Computed values

* tetragonal NbTi4N5 (I4/m), (001) plane strained biaxially by +3%: DFT (PBE) volume 10.3 Å³/atom
* tetragonal SnCuAg (I4mm), at a pressure of 16 GPa: DFT (PBEsol) density of states within about 0.2 eV of the Fermi level 0.246 states/eV per atom, mean Fermi velocity 11.12 10⁵ m/s
* fluorite CaF2: r2SCAN meta-GGA (remark: without LO-TO splitting) highest zone-center phonon 327 cm-1 [lab value: highest zone-centre phonon = 320 cm⁻¹ (fluorite, Raman spectroscopy)]
* orthorhombic GeS (Pnma): DFT (PBE) calculated smallest direct gap 1.158 eV [lab value: smallest direct gap = 1.6 eV (single crystal, room-temperature absorption)]
* Na2SnCPO7 (P21/m): DFT-LDA density of states within about 0.4 eV of the Fermi level 0.163 states/eV per atom
* trigonal Al3PAsSb (P3m1): PBE+D3 bulk modulus 65 GPa
* tetragonal Cd5S2SeTe2 (I-4m2), uniaxial strain ∥ [001]: -1.2%: SevenNet-l3i5 (machine-learned potential) volume 30.7 Å³/atom
* trigonal Al3GaN4 (P3m1), uniaxial strain ∥ [0001]: +0.8%: DFT (PBEsol) lowest optical phonon at the zone centre (negative if imaginary) 129.5 cm⁻¹, mean electronic relative permittivity 4.854, long-wavelength refractive index (mean over directions) 2.203, birefringence (extraordinary less ordinary index) 0.050
* orthorhombic Al3MgB8 (Pmmm), +3.6% biaxial strain parallel to (001), zero out-of-plane strain: r2SCAN meta-GGA calculated band gap 0.00 eV
* rhombohedral Al2NP (R3m), (0001) plane strained biaxially by +3%: HSE06 hybrid DFT calculated smallest direct gap 0.403 eV
* trigonal Ga4TeSe3 (P3m1), -3% biaxial strain parallel to (0001), zero out-of-plane strain: r²SCAN+D4 calculated smallest direct gap 1.127 eV
* cubic CoRu (Pm-3m): DFT (PBE) magnetic moment 0.89 μB/atom
* rhombohedral VTaC2 (R-3m): DFT (PBEsol) elastic constant C13 189.1 GPa, elastic constant C33 591.7 GPa, elastic constant C44 259.8 GPa, Poisson's ratio (Hill average) 0.213, longitudinal speed of sound in a polycrystal 7.689 km/s, transverse speed of sound in a polycrystal 4.641 km/s
* rhombohedral AlScO3 (R3c): DFT (PBEsol) (remark: doubtful) electron effective mass 2.75 m_e
* tetragonal Nb2Ta2HfN5 (I4mm), +1.5% biaxial strain parallel to (001), zero out-of-plane strain: DFT (PBEsol) (remark: doubtful) shortest distance from N to its first shell of neighbours 2.148 Å
* orthorhombic LiGe2N3 (Cmc2_1): DFT (PBEsol) density 4.854 g/cm³, mean distance to the nearest neighbour 1.865 Å, lattice constant a 9.546 Å, lattice constant b 5.516 Å, lattice constant c 5.046 Å, mean distance from the Ge site to its 4 nearest neighbours 1.858 Å [lab value: a = 9.552, b = 5.523, c = 5.039 Å (powder, time-of-flight neutron diffraction, on the paper's own axes)]
* tetragonal In4P2AsSb (P-4m2), at a pressure of 8 GPa: DFT (PBEsol) calculated band gap 0.26 eV
* orthorhombic PbO (Pmn2_1), (010) plane strained biaxially by +0.8%: rev-vdW-DF2 lowest optical phonon at the zone centre (negative if imaginary) 53.56 cm⁻¹
* tetragonal CuCdO2 (P-4m2): r2SCAN meta-GGA density of states within about 0.2 eV of the Fermi level 0.237 states/eV per atom, mean Fermi velocity 4.898 10⁵ m/s
* InGaS2 (P-3m1), +0.75% biaxial strain in the (0001) plane: DFT-LDA calculated smallest direct gap 0.625 eV
* trigonal PbGe2Se3 (P-3m1): DFT (PBE) elastic constant C44 51.86 GPa, Poisson's ratio (Hill average) 0.217, longitudinal speed of sound in a polycrystal 3.973 km/s, transverse speed of sound in a polycrystal 2.387 km/s, elastic Debye temperature 268.8 K
* cubic BAs: GW (G0W0 from PBE) calculated smallest direct gap 4.148 eV [lab value: smallest direct gap = 4.12 eV (zinc blende, 300 K, spectroscopic ellipsometry)]
* rhombohedral SnMgSeTe (R3m): DFT (PBE) formation energy -0.65 eV/atom
* tetragonal Ni2NH (P-4m2): BLYP mean Fermi velocity 1.666 10⁵ m/s
* 4H-SiC, (0001) plane strained biaxially by +1.5%: MEAM (force field) energy relative to the unstrained cell 9.132 meV/atom, mean in-plane stress, positive in tension 9.238 GPa
* pyrite-type CuSe2: DFT-LDA volume 17.9 Å³/atom [lab value: CuSe2 (Pnnm): volume = 19.43 Å³/atom (diffraction)]
* IrAsI, two-dimensional (2D) nanosheet, strained +3% along both in-plane axes: DFT (PBE) (remark: doubtful) work function 4.13 eV
* tetragonal ZrHfC2 (P4/mmm): DFT (PBE) lowest optical phonon at the zone centre (negative if imaginary) 178.5 cm⁻¹
* Pd2Co3 (R-3m): PET-OMat-S (machine-learned potential) volume 12.9 Å³/atom
* rhombohedral InAlGa2O6 (R3), (0001) plane strained biaxially by -3%: PET-OMat-S (machine-learned potential) energy relative to the unstrained cell 25.98 meV/atom, mean in-plane stress, positive in tension -13.64 GPa
* SnSi3 (P3m1), -0.8% uniaxial strain along [11-20]: DFT-LDA volume 22.8 Å³/atom
* ZrW2N3 (P-3m1): WC density of states within about 0.2 eV of the Fermi level 0.431 states/eV per atom